Crystal	Space group	Method	Remark	V/N [Å³/atom]	experiment
beta-MnS	F-43m	PBE+D3	D3 may have made this false	19.4	volume = 21.95 Å³/atom (diffraction)
manganese tungstate	P2/c	r²SCAN	-	11.4	volume = 11.58 Å³/atom (diffraction)
MnIrSn	F-43m	MS2	-	19.1	volume = 19.69 Å³/atom (diffraction)
dicalcium cuprate	Immm	PBE0	-	12.5	volume = 12.56 Å³/atom (diffraction)